First-principles data

Within PBEsol+D3(BJ), Sr₂CdI₆ (P3̄1m, No. 162) (at 3 GPa) is found to have a calculated band gap of 2.03 eV.
Within hybrid DFT (HSE06), Cs₃Ag₃P₂ (R3̄m, No. 166) is found to have a calculated band gap of 2.12 eV.
Sc₂In₂AlN₅ (R3m, No. 160) (at 8 GPa) was studied in vdW-DF, where its calculated band gap equals 1.83 eV.
Within HSE06+D3(BJ), Y₂N (R3̄m, No. 166) is found to have a calculated band gap of 0.00 eV.
Within rSCAN, HgBe3Te4 (Amm2) is found to have a calculated band gap of 1.07 eV.
Within WC, Hf₂SiP₃ (P4̄m2, No. 115) is found to have a calculated band gap of 0.00 eV.
HfNbV2C4 (Pmm2) (on the lattice of HfNbTi2C4) was studied in DFT (r2SCAN), where its calculated band gap equals 0.00 eV.
Within hybrid DFT (HSE06), NbRhSi (F-43m) is found to have a calculated band gap of 1.11 eV.
Pb₂TiNbO₆ (P4/mmm, No. 123) was studied in DFT (r2SCAN), where its calculated band gap equals 0.00 eV.
Cd₄Pb₂Se₃STe₂ (C2, No. 5) was studied in hybrid DFT (HSE06), where its calculated band gap equals 1.61 eV.
Within GFN1-xTB (tight binding), TiMoSe4 (P-6m2) (remark: doubtful: it relaxed to a cell whose proportions differ from the given one's by over 8%) is found to have a calculated band gap of 0.00 eV.
In₃GaP₃As (Pm, No. 6) (-0.75% biaxial strain parallel to (001)) was studied in hybrid DFT (HSE06), where its calculated band gap equals 1.22 eV.
Within r2SCANh, Cs₂KRbCa₄Sb₄ (I4mm, No. 107) is found to have a calculated band gap of 2.39 eV.
Within HSE12s, LaNiO₃ (Imma, No. 74) (shear strain of +1.5% between the [010] and [001] directions) is found to have a calculated band gap of 0.00 eV. As measured, unstrained LaNiO3 (R-3c) has a band gap of 0 eV (a metal, no gap).
Within DFT-PBEsol, Ti₃CuN (P6₃/mmc, No. 194) (lattice fixed to that of Ti₃AuN) is found to have a calculated band gap of 0.00 eV.
Within HISS, LuScGa₄S₈ (C2/m, No. 12) is found to have a calculated band gap of 0.00 eV.
Rb₂PdAgF₆ (Fm3̄m, No. 225) was studied in hybrid DFT (HSE06), where its calculated band gap equals 0.00 eV.
Within evGW0@r2SCAN, Cu₂SiS₂Te (Imm2, No. 44) is found to have a calculated band gap of 1.17 eV.
Within hybrid DFT (HSE06), MgAgAs (P4/nmm, No. 129) (lattice fixed to that of MgAgSb) is found to have a calculated band gap of 0.00 eV.
Within GW (G0W0 from HSE06), stannite Cu₂CdGeTe₄ (-1.6% uniaxial strain parallel to [001]) is found to have a calculated band gap of 0.56 eV.
Within r2SCAN+D3(BJ)-ATM, Zn₄SeS₂Te (Cm, No. 8) is found to have a calculated band gap of 1.25 eV.
CuIn₂AsSe₂ (I4̄m2, No. 119) (-3% biaxial strain parallel to (001)) was studied in hybrid DFT (HSE06), where its calculated band gap equals 0.60 eV.
Within hybrid DFT (HSE06), Cu₂InAlS₄ (I4̄2m, No. 121) (-4.5% uniaxial strain parallel to [001]) is found to have a calculated band gap of 1.73 eV.
Within DFT (r2SCAN), LaCuAl6 (P4/mmm) is found to have a calculated band gap of 0.00 eV.
Within DFT (r2SCAN), W₂SiGe (Cmmm, No. 65) (lattice fixed to that of Ti₂SiGe) is found to have a calculated band gap of 0.00 eV.
Ta2Ru2RhCo3 (C2/m) was studied in hybrid DFT (HSE06), where its calculated band gap equals 0.00 eV.
Within TASK, PbSnSSe (R3m, No. 160) is found to have a calculated band gap of 0.66 eV.
Cd3HgZn2Te6 (Cm) was studied in hybrid DFT (HSE06), where its calculated band gap equals 1.31 eV.
HfSiCSn (R3m, No. 160) was studied in hybrid DFT (HSE06), where its calculated band gap equals 0.00 eV.
Hg4SSe2Te (R3m) (on the lattice of Cd4SSe2Te) was studied in optB88-vdW, where its calculated band gap equals 0.00 eV.
Mg₂CdS₃ (Cc, No. 9) (lattice fixed to that of Mg₂ZnS₃) was studied in DFT (r2SCAN), where its calculated band gap equals 3.43 eV.
InAl₃PAs₃ (Pmm2, No. 25) (-3% uniaxial strain parallel to [010]) was studied in DFT (r2SCAN), where its calculated band gap equals 1.34 eV.